r2SCAN predicts that Lu2OsB6 (space group Pbam) has a states at the Fermi level of 0.071 per eV per atom.
r2SCAN+rVV10 predicts that Ba3B2Se6 (space group C2/m) has an energy above hull of 68 meV/atom, a cohesive energy of 4.61 eV/atom and a density of 4.63 g/cm³.
r2SCAN+rVV10 gives zinc molybdenum oxide (ZnMoO4) (space group C2/c) an energy above hull of 49 meV/atom, a cohesive energy of 5.16 eV/atom and a density of 5.34 g/cm³. Measurements on ZnMoO4 (P-1) find a density of 4.34 g/cm³.
r2SCAN+rVV10 gives C13H13CuKN2O3S (space group P-1) an effective density of valence states at 300 K of 1e+21 per cm³, a distance to the next valence band of its spin of 0.00 eV and a distance to the valence top of the other spin of 0.01 eV.
r2SCAN+rVV10 gives C6H10Cu4I4N8S2 (space group P-1) a hole density of states mass of 7.8 m_e, an effective density of valence states at 300 K of 5.5e+20 per cm³ and a distance to the next valence band of 0.16 eV.
r2SCAN gives La3Co7Zn2 (space group R-3m) a largest spin moment within a sphere of 1.74 μB.
r2SCAN gives Au2Sb (space group Cmcm) a mean Bader basin volume (Au) of 20.7 Å³ and a mean Bader basin volume (Sb) of 21.0 Å³.
r2SCAN gives LaCo13 (space group Fm-3c) a mean Bader charge (La) of 1.58 e and a mean Bader charge (Co) of -0.12 e.
r2SCAN+rVV10 predicts that Y4GeTe2Se (space group P2/m) has a mean Bader basin volume (Y) of 16.6 Å³, a mean Bader basin volume (Ge) of 35.0 Å³, a mean Bader basin volume (Te) of 40.1 Å³ and a mean Bader basin volume (Se) of 32.6 Å³.
HSE06 gives lorandite (TlAsS2) a calculated least direct gap of 2.39 eV, a calculated band gap with spin-orbit coupling of 2.10 eV and a calculated least direct gap with spin-orbit coupling of 2.29 eV. Experimentally, it has a band gap of 1.8 eV (lorandite) and a band gap of 2.25 eV (lorandite, single crystal, polarized optical spectroscopy).
r2SCAN + spin-orbit coupling gives KSeF5 (space group Pnma) a valence spin splitting of 0.00 meV, a valence spin splitting coefficient α of 0.00 eV Å, a conduction spin splitting of 0.00 meV and a conduction spin splitting coefficient α of 0.00 eV Å.
r2SCAN gives Sc8CoIn3 (space group P63mc) an electrons per atom (filled shells, Sc 3d) of 1.8, a band centre from the Fermi level (filled shells, Sc 3d) of -1.33 eV, an electrons per atom (filled shells, Co 3d) of 7.9, a band centre from the Fermi level (filled shells, Co 3d) of -1.81 eV, an electrons per atom (filled shells, In 5s) of 1.3 and a band centre from the Fermi level (filled shells, In 5s) of -5.94 eV.
r2SCAN+U+rVV10 predicts that RbTlMn2Br8 (space group P-3) has a band centre from the valence band top (filled shells, Mn 3d) of -3.19 eV, an electrons per atom (filled shells, Br 4p) of 5.5 and a band centre from the valence band top (filled shells, Br 4p) of -1.88 eV.
HSE06 gives Pb2PtO4 (space group Pbam) a calculated least direct gap of 1.55 eV, a calculated band gap with spin-orbit coupling of 1.39 eV and a calculated least direct gap with spin-orbit coupling of 1.56 eV.
r2SCAN predicts that Mn2Co2Ir2AlSi (space group P-4m2) has a site moments (Co) of 1.33 μB, a site moments (Ir) of 0.15 μB, a site moments (Al) of -0.07 μB and a site moments (Si) of -0.05 μB.
r2SCAN gives Ba2Pd4InGe3 (space group P-4m2) a resistivity times mean free path along worst axis of 25.4 ×10⁻¹⁶ Ω m².
r2SCAN predicts that PtSiP (space group P21) has an electron mass (at 15° from the normal to the bc plane) of 0.33 m_e and an electron mass (across that direction) of 1.9 m_e.
r2SCAN predicts that K2BaPb4 (space group C2/c) has a volume of 38 Å³ per atom.
r2SCAN+rVV10 gives Sr2CaLaTe4 (space group P2/m) a field gradient Vzz (Ca) of 0.13 ×10²¹ V/m², a field gradient's asymmetry (Ca) of 0.85, a quadrupole coupling size (Ca) of 0.126 MHz, a highest NQR line (Ca) of 0.025 MHz, a field gradient Vzz (La) of 0.67 ×10²¹ V/m² and a field gradient's asymmetry (La) of 0.85.
r2SCAN+rVV10 predicts that Ga2SeS2 (space group I41md) has a hole mass (in the ab plane) of 1.9 m_e and a hole mass (along c) of 2.6 m_e.
r2SCAN predicts that Ca2LaZn2In2 (space group R-3m) has a permittivity at 633 nm (ε1) of -5.1 and a permittivity at 633 nm (ε2) of 17.
r2SCAN+U predicts that manganese(II) bisulfate (Mn(HSO4)2) (space group P21/c) has a quadrupole coupling size (H) of 0.216 MHz, a highest NQR line (H) of 0.171 MHz, a field gradient Vzz (S) of 4.01 ×10²¹ V/m², a field gradient's asymmetry (S) of 0.22, a quadrupole coupling size (S) of 6.74 MHz and a highest NQR line (S) of 3.39 MHz.
r2SCAN predicts that Na4Pm3ErS8 (space group R-3m) has a nearest neighbours (Er–S) of 2.75 Å, a nearest neighbours (Pm–S) of 2.81 Å and a nearest neighbours (Na–S) of 2.92 Å.
r2SCAN gives CaSc2Cu3 (space group P4/mmm) an interband ε2 (3 eV) of 7.5 and an interband ε2 (5 eV) of 6.5.
r2SCAN+rVV10 gives C16H18O8Zn (space group C2) a mean Bader charge (Zn) of 1.41 e, a mean Bader charge (H) of 0.20 e, a mean Bader charge (C) of 0.31 e and a mean Bader charge (O) of -1.24 e.
r2SCAN + spin-orbit coupling predicts that CaAtF (space group P4/nmm) has a valence spin splitting of 0.00 meV, a valence spin splitting coefficient α of 0.00 eV Å, a conduction spin splitting of 0.00 meV and a conduction spin splitting coefficient α of 0.00 eV Å.
r2SCAN gives MgTa6C3S6 (space group C2/m) an elastic constant (C46) of -4.4 GPa.
r2SCAN predicts that TiTaRh2 (space group P4/mmm) has an electrons per atom (filled shells, Ti 3d) of 2.7, a band centre from the Fermi level (filled shells, Ti 3d) of -3.02 eV, an electrons per atom (filled shells, Ta 5d) of 3.9, a band centre from the Fermi level (filled shells, Ta 5d) of -2.53 eV, an electrons per atom (filled shells, Rh 4d) of 8.2 and a band centre from the Fermi level (filled shells, Rh 4d) of -3.47 eV.
r2SCAN predicts that Ag2Al2Se3S (space group C2) has an electron density of states mass of 0.19 m_e, an effective density of conduction states at 300 K of 2.1e+18 per cm³, a distance to the next conduction band of 0.93 eV, a hole mass of 1.4 m_e, a hole density of states mass of 2.6 m_e and an effective density of valence states at 300 K of 1e+20 per cm³.
r2SCAN + spin-orbit coupling predicts that C14H14B2N2O12Pt (space group P-1) has a valence spin splitting of 0.00 meV, a valence spin splitting coefficient α of 0.00 eV Å, a conduction spin splitting of 0.00 meV and a conduction spin splitting coefficient α of 0.00 eV Å.
r2SCAN+U gives CsNp(AsO4)2 (space group P-3) a magnetisation of 0.10 T.
r2SCAN+U+rVV10 predicts that ZnInVCl6 (space group C2) has a site moments (V) of 1.77 μB.